Calculated properties

rev-vdW-DF2 gives ULi4O5 (I4/m) (+0.75% (001) biaxial strain) a volume of 10 A^3/atom.

r2SCAN meta-GGA gives CoZnKH6 (P312) a volume of 11 A^3/atom.

r2SCAN meta-GGA gives NiGeF4 (C2/c) (at p = 3 GPa) a volume of 12 A^3/atom.

rev-vdW-DF2 gives CdClI (P2/m) a volume of 31 A^3/atom.

r²SCAN+rVV10 gives Co3Si (P6_3/mmc) (under uniaxial strain of +1.5% in the [1-100] direction) a volume of 10 A^3/atom.

DFT (PBEsol) gives Ti6MoNb (P4/mmm) a volume of 16 A^3/atom.

optPBE-vdW predicts that Ba4SnGeBi4 (Cm) has a volume of 39 A^3/atom.

LDA+U gives WKCsBr6 (F-43m) a volume of 29 A^3/atom.

rVV10 predicts that C18H12As4 (P-1) has a volume of 13 A^3/atom.

DFT (PBEsol) gives AmOCl (americium oxychloride) (P4/nmm) (under uniaxial strain of +2.25% in the [110] direction) a volume of 17 A^3/atom. Measurements on unstrained AmOCl (P4/nmm) find a volume of 18.08 Å³/atom (diffraction).

HSE06+D3(BJ) gives C8H12O4 (P-1) a volume of 8 A^3/atom. Measurements on C8H12O4 (P-1) find a volume of 8.54 Å³/atom (298 K, diffraction).

MACE-MPA-0 (machine-learned potential) predicts that Ni3Pt3Ge4 (Cm) (at p = 5 GPa) has a volume of 14 A^3/atom.

DFT-LDA predicts that TiCo5 (F-43m) (+2.25% biaxial strain in the (001) plane) has a volume of 11 A^3/atom.

SevenNet-l3i5 (machine-learned potential) predicts that Lu2SnO (P4/nmm) (+1.5% uniaxial strain along [110]) has a volume of 21 A^3/atom.

SevenNet-0 (machine-learned potential) predicts that In5P2BiSb2 (R3m) has a volume of 33 A^3/atom.

EAM (force field) gives Co4NiCu3 (R-3m) (+0.5% biaxial strain in the (10-10) plane) a volume of 11 A^3/atom.

r²SCAN+rVV10+SOC gives C2H18HgN2O12S2 (P-1) (at p = 1 GPa) a volume of 9 A^3/atom.

DFT (PBEsol) gives Ba3OS2 (P-3m1) (P3m1 chemical order, 17% hetero-pairs) a volume of 28 A^3/atom.

OFR2 predicts that IrVSi (P-62m) (remark: doubtful) has a volume of 14 A^3/atom.

HSE06+D3 gives C2H6N10S2 (P-1) (+1% (001) biaxial strain) a volume of 11 A^3/atom.

OFR2 predicts that Au5AgP (P4/mmm) has a volume of 18 A^3/atom.

r2SCAN meta-GGA gives PbSnO3 (lead metastannate) (R-3c) (at p = 6 GPa) a volume of 13 A^3/atom. In the lab, PbSnO3 (Fd-3m) at ambient pressure shows a volume of 15.39 Å³/atom (diffraction).

DFT (PBE) gives PtFe3Sb12 (R-3) a volume of 25 A^3/atom.

DFT (PBEsol) gives WNbV10 (P2/m) a volume of 14 A^3/atom.

GFN1-xTB (tight binding) predicts that Ge2Si3C2 (R3m) (at 1.5 GPa) has a volume of 16 A^3/atom.

PET-OMat-S (machine-learned potential) gives MnRh2WO8 (Cmmm) (-2.4% biaxial strain in the (100) plane) a volume of 11 A^3/atom.

HISS predicts that CdBaO2 (P4/mmm) has a volume of 17 A^3/atom. Experiment gives CdBaO2 (Pnma) a volume of 16.86 Å³/atom (diffraction).

rVV10 predicts that Al2Se5 (C2/m) (at p = 1.5 GPa) has a volume of 24 A^3/atom.

DFT (PBEsol) predicts that Mn2YC2 (I4/mmm) has a volume of 11 A^3/atom.

MACE-MPA-0 (machine-learned potential) gives Sn5SeTe4 (R-3m) a volume of 32 A^3/atom.

r2SCAN meta-GGA predicts that GaTi4C3 MAX phase has a volume of 12 A^3/atom.

HSE06 hybrid DFT predicts that In3Cu4Ni4Pd (P3m1) (at p = 3 GPa) has a volume of 13 A^3/atom.